NiPtPd4Au2 [I4/mmm] | DFT (r2SCAN) | calculated band gap: 0.00 eV
1T'-tantalum ditelluride [C2/m] | DFT (LDA) | calculated band gap: 0.00 eV [expt.: band gap = 0 eV (metallic, no gap)]
KVN2 [Fd-3m], on the lattice of RbVN2 | DFT (LDA) | calculated band gap: 0.55 eV
FeIrNiGa intermetallic [F-43m] | hybrid DFT (HSE06) | calculated band gap: 0.00 eV